Calculated properties

Cs$_{2}$AgAuBr$_{2}$Cl$_{4}$ (space group Fmmm) / MACE-MPA-0 (machine-learned potential) / E$_{f}$ -1.16 eV atom⁻¹
AgBSe$_{2}$, neutral vacancy on the Se sublattice (V$_{Se}$) (4-fold site) in a sheet, 32-atom cell / HSE06 hybrid DFT (remark: doubtful) / E$_{vac}$ − E$_{VBM}$ 5.88 eV
CdAt2 (space group P-3m1) / rev-vdW-DF2 / E$_{f}$ -0.61 eV atom⁻¹
GaAl$_{5}$N$_{4}$P$_{2}$ (space group Cm), neutral Al-on-P antisite defect (Al$_{P}$) (site 2 of 2), 24-atom cell, from the pure elements / MACE-MPA-0 (machine-learned potential) / defect formation enthalpy ΔH$_{f}$ 3.46 eV
indium vanadium oxide (In$_{2}$V$_{2}$O$_{7}$) (space group C2/m), (110) surface plane, 10.3 Å film / r2SCAN meta-GGA / net magnetic moment μ 0.00 μB/atom
barium yttrium oxide (Ba$_{3}$Y$_{4}$O$_{9}$) (space group R3), Au incorporated on the Y sublattice (Au$_{Y}$) (site 4 of 4), 25% Au / RS-DDH (remark: doubtful) / theoretical largest spacing between adjacent energy levels near the Fermi level 2.996 eV [measured: undoped Ba3Y4O9 (R3): band gap 5.59 eV (powder, diffuse reflectance)]
CaBiO2Cl (space group P21/m), (010) surface, 4.1 Å film / HSE06 hybrid DFT / E$_{vac}$ − E$_{VBM}$ 6.86 eV
barium gold phosphide (BaAuP) (space group P$\bar{3}$m1), neutral vacancy on the P sublattice (V$_{P}$), 54-atom cell / r2SCAN meta-GGA / electronic DOS in a window of about ±0.4 eV centered on the Fermi energy 0.214 states/eV per atom
barium titanium oxide (BaTiO$_{3}$) (space group C2/m) / GAM (remark: doubtful: it includes the strain energy of another functional's geometry) / E$_{f}$ -2.67 eV atom⁻¹ [measured: BaTiO3 (P4mm): formation enthalpy -394.8 kcal/mol]
ScSbO$_{4}$ (space group P2$_{1}$/c) / MACE-MPA-0 (machine-learned potential) / V/N 12.2 A^3/atom
orthorhombic MnNiGe (space group Pnma) / PBEsol+DMFT / largest persistent d-electron local moment in the paramagnet 3.138 μB / largest instantaneous d-shell magnetic moment 3.380 μB
hafnium zirconium nitride (HfZr$_{2}$N) (space group Immm), neutral vacancy on the N sublattice (V$_{N}$), 36-atom cell / r2SCAN meta-GGA / electronic DOS in a window of about ±0.4 eV centered on the Fermi energy 0.622 states/eV per atom